Calculated properties

Measurements on C3H9In (P42/n) at ambient pressure find a volume of 10.27 Å³/atom (100 K, diffraction). According to HSE06+D3(BJ), C3H9In in P42/n (pressurized to 1.5 GPa) has a volume of 8.7 Å³/atom. According to DFT (PBEsol), Hf2CrMn3 in R-3m (biaxial ε_∥ = +2.4%, (10-10) plane) has a volume of 14.2 Å³/atom. According to SG4, ScNb3C2P2 in P3m1 (uniaxial [1-100] strain of -0.5%) has a density of states within about 0.2 eV of the Fermi level of 0.231 states/eV per atom. According to vdW-DF2, RuCo4Si5 in Cmmm has a net magnetic moment of 0.20 μB/atom. At the DFT (r2SCAN) level, K2NiF4-type Sr2TiO4 (+3% [110]/[001] shear strain) (remark: doubtful) shows a hole mass (harmonic mean over directions) of 1.513 m_e. According to hybrid DFT (HSE06), RbCl2 in I4/mmm has a lattice constant a of 4.628 Å, a lattice constant c of 21.69 Å, a density of 2.236 g/cm³, a mean distance to the nearest neighbour of 2.745 Å, a shortest distance from Cl to its first shell of neighbours of 2.049 Å and a longest distance from Cl to its first shell of neighbours of 2.897 Å. At the DFT (r2SCAN) level, TaNb2Co2Al7 in Cm shows a mean distance from the Co site to its 12 nearest neighbours of 2.717 Å. At the PBEsol+DMFT level, Fe4Ir8In3Ga in Pm-3m (on the lattice of Fe4Co8In3Ga) shows a largest lasting moment of a d shell in the paramagnet of 2.738 μB and a largest instantaneous moment of a d shell of 2.900 μB. According to DFT (r2SCAN), GaAl2P2As in P3m1 has a hole mass (harmonic mean over directions) of 0.274 m_e. According to DFT (PBEsol), Ca2LaInS4 in Cmmm has a volume of 25.1 Å³/atom. At the hybrid DFT (HSE06) level, Hg5SSeTe3 in R3m (+1.6% biaxial strain in the (0001) plane, other dimensions held) shows a calculated band gap of 0.00 eV. At the PBEsol+SOC level, Sr3RuFe2O9 in P4/mmm shows a net magnetic moment of 0.50 μB/atom. According to hybrid DFT (HSE06), KUCuSe3 in Cmcm has a net magnetic moment of 0.33 μB/atom. At the LAK level, TlPbCl3 in Pnma shows a calculated smallest direct gap of 3.647 eV. At the vdW-DF-cx level, Hf4SnS7Se3 in P3m1 shows a calculated band gap of 0.52 eV. According to rVV10, C6H9N3S2 in P21 (biaxial ε_∥ = -2.4%, (001) plane) (remark: doubtful: the cell isn't fully relaxed) has a volume of 11.0 Å³/atom.